Simulation summary

At the the study of a defect (r²SCAN, along one configuration coordinate) level, cobalt incorporated on the aluminum sublattice in Al7YN8 [Cm] shows a defect emission linewidth (FWHM) at T = 300 K of 0.52 eV and a Huang-Rhys factor of the defect of 7.0.

According to r²SCANh, BiCu16Ga15Te16S16 [P1] has an E_f of -0.52 eV per atom.

At the DD-r²SCANH with spin-orbit coupling level, YInB2O6 [R-3] shows an excess of the smallest direct bandgap over the fundamental bandgap at the DD-r2SCANH level of 0.46 eV.

At the the study of doping limits (r²SCAN, against HSE06's band edges) level, TiSn4O10 [P-1] shows an n-type doping limit (E_CBM − EF) of -0.738 eV.

According to the study of a molecule's splitting in DFT (r²SCAN, on a path from the gas that only a learned potential relaxed), the (201) surface of Ti2ReB2 [P4/mbm] (remark: on (201)) has a r2SCAN activation energy for H2 dissociation from the gas phase of 0 eV.

At the r²SCANh level, LiCrC2O6 [R-3] (remark: the magnetic order is undecided) shows a magnetic moment per atom of 0.30 μB per atom.

At the r2SCAN meta-GGA level, Ga16Sr8S31(-111) surface [P1] shows a surface energy per unit area of 0.47 J/m².

According to r2SCAN meta-GGA, Ti4N [Cmmm] has a Wulff shape elongation of 1.06, an ECS flatness of 1, a relative area of the most exposed facet family in the Wulff construction of 27 %, an area-averaged γ of the equilibrium crystal shape (ECS) of 2.225 J/m², a nanoparticle formation energy (size 5 nm) of -0.586 eV per atom and a degree of sphericity of the equilibrium crystal habit of 0.95.

According to r2SCAN meta-GGA, the (230) surface of Ag2BeSiS4 [Pc] (remark: perhaps lowered by a distortion) has a surface energy per unit area of 0.36 J/m².

According to r2SCAN meta-GGA, the calcium interstitial in Sr2GeO4 [Pna21] has an intercalation voltage for one added Ca atom of -0.42 V, a volume change on inserting one Ca atom of 27.1 Å³ and a M_tot(host cell + one Ca atom) − M_tot(host cell) of 0.00 Bohr magnetons.

According to r²SCAN+rVV10, against HSE06's band edges, silicon incorporated on the phosphorus sublattice in BiAl2P [I-42d] has an acceptor CTL w.r.t. VBM of 0.36 eV and a distance of the deepest charge transition level from the closer band edge of 0.36 eV.

At the a hybrid's calculation of manganese's light (HSE06 ΔSCF on r²SCAN+U's structure, scaled to measurement) level, clinopyroxene MgGeO3 [C2/c] shows a Mn²⁺ emission energy of 1.843 eV.

According to r2SCAN meta-GGA, CoNiGa2 [P4/mmm] (no spin) has an E_f of -0.25 eV per atom.

According to r2SCAN meta-GGA, PdNiSi2 [Pmc21] has a density of 6.90 g cm⁻³, an E_compound − E_competing phases of 28 meV atom⁻¹, an atomization energy per atom of 4.99 eV per atom and a DOS(EF) of 0.25 per eV per atom.

According to r2SCAN meta-GGA, beta-ZnNi [Pm-3m] has a magnetic moment per atom of 0.10 μB per atom.

According to r2SCAN meta-GGA, Mn3W3C [Fd-3m] has a magnetic moment per atom of 0.44 μB per atom.

According to DD-r²SCANH with spin-orbit coupling, ThNF [R-3m] has an excess of the smallest direct bandgap over the fundamental bandgap at the DD-r2SCANH level of 0.00 eV.

At the RPA on RPBE's orbitals, for r²SCAN+rVV10's lowest face level, Al2AuTi [P4/mmm] shows a RPA surface energy of 1.75 J/m².

According to r²SCAN+rVV10, the (0001) surface of MgIn2Te4 [R-3m] has a surface energy per unit area of 0.12 J/m².

At the r2SCAN meta-GGA level, the (11-23) surface of Zr3Ru4In [R-3m] shows a surface energy per unit area of 2.33 J/m².

According to r²SCAN+U, La4MgMo2O12 [R-3] has a magnetic moment per atom of 0.00 μB per atom.

According to r2SCAN meta-GGA, ZrAgRbS3 [Cmcm] has a calculated electronic band gap of 1.10 eV.

According to r2SCAN meta-GGA, In4Ba(101) surface [I4/mmm] has a surface energy per unit area of 0.59 J/m².

According to r2SCAN meta-GGA, Al4Mo2Hf [I4/mmm] has an rms electron velocity at the Fermi level of 3.98 10⁵ m/s, a plasma frequency along the a axis of 3.18 eV, a plasma frequency along the b axis of 3.18 eV and an ωp (E ∥ c) of 3.50 eV.